{"formula": "rhombohedral Zn4SnTe5", "sg": "R-3m", "xc": "r²SCAN", "volume [Å³/atom]": 25.0}
{"formula": "tetragonal LuSbSe", "sg": "I4/mmm", "xc": "LDA", "volume [Å³/atom]": 23.2}
{"formula": "hexagonal TiSiC2", "sg": "P63mc", "case": "pressure: 10 GPa", "xc": "PBEsol", "volume [Å³/atom]": 11.0}
{"formula": "trigonal AlSiS3", "sg": "P-31m", "xc": "rev-vdW-DF2", "volume [Å³/atom]": 19.5}
{"formula": "rhombohedral CuInTe2", "sg": "R3m", "experiment": "CuInTe2 (I-42d): volume = 29.33 Å³/atom (diffraction)", "xc": "HSE06", "volume [Å³/atom]": 30.6}
{"formula": "tetragonal CaCu2Zn2", "sg": "I4/mmm", "xc": "r²SCAN", "volume [Å³/atom]": 17.3}
{"formula": "orthorhombic ordered ScAs0.75Sb0.25", "sg": "Cmmm", "xc": "LDA", "volume [Å³/atom]": 20.3}
{"formula": "zincblende HgTe", "experiment": "volume = 33.50 Å³/atom (diffraction)", "xc": "PBEsol", "volume [Å³/atom]": 34.5}
{"formula": "MgCd2Hg2Te5", "sg": "R3m", "xc": "r²SCAN", "volume [Å³/atom]": 35.1}
{"formula": "CsK2LiCl4", "sg": "Cmmm", "xc": "PBEsol", "volume [Å³/atom]": 28.6}
{"formula": "monoclinic Ga2AlInAs3Sb", "sg": "Cm", "xc": "HSEsol+SOC", "volume [Å³/atom]": 25.0}
{"formula": "Li2HgSiSe4", "sg": "I-4", "xc": "LDA", "volume [Å³/atom]": 23.1}
{"formula": "orthorhombic PtNO2F6", "sg": "Cmmm", "case": "pressure: 4.5 GPa", "xc": "optPBE-vdW", "volume [Å³/atom]": 11.8}
{"formula": "orthorhombic W2RuNi", "sg": "Pmm2", "xc": "LDA", "volume [Å³/atom]": 13.5}
{"formula": "orthorhombic ordered Sn0.2Si0.8C", "sg": "Imm2", "xc": "PET-OMAD-S (machine-learned potential)", "volume [Å³/atom]": 11.3}
{"formula": "trigonal Pd3InCu2", "sg": "P-3m1", "xc": "optB88-vdW", "volume [Å³/atom]": 15.8}